formula; symmetry; system; theory; average volume per atom [A^3/atom]; measured
AgAl5S8; F-43m; -; PET-OMat-S+D3(BJ) (machine-learned potential); 18; -
GdCo3Ga9; R32; -; PBE+U; 16; -
S8SnTi2Zr; C2/m; -; PBE+D3(BJ); 20; -
CdBi2; P6/mmm; -; revTPSS; 29; -
LuNbO8ScTa; P2; +1.5% biaxial strain in the (010) plane; PBEsol; 12; -
LiNbO7Se2; Cmcm; -; r2SCAN+D3(BJ); 13; -
MgO6SnZn3; R3m; -; RPBE; 13; -
ordered ZnSe0.4Te0.6; R3m; -; PBEsol; 26; -
Br3Cl3K2Ru; R3m; +1% biaxial strain in the (0001) plane; PET-OMat-S (machine-learned potential); 30; -
MoNbPt6; P-6m2; +2% uniaxial strain along [0001]; optB88-vdW; 16; -
BiS2Sb3Te4; Cm; +0.8% uniaxial strain along [100]; PET-MAD-S 1.6+D3(BJ) (machine-learned potential); 30; -
Pt3Ni3GeSi2; Pm; -; PBEsol; 13; -
F6TaZr; Fm-3m; -; PBEsol; 18; -
GaLuO3; P6_3/mmc; +1% biaxial strain in the (0001) plane; PBEsol; 12; -
B3 OZn; -; -; PBE+D3(BJ); 12; OZn (P63mc): volume 11.90 Å³/atom (293 K, diffraction)
zinc-blende SZn; -; +0.5% uniaxial strain along [110]; PBE; 20; unstrained SZn (F-43m): volume 19.09 Å³/atom (diffraction)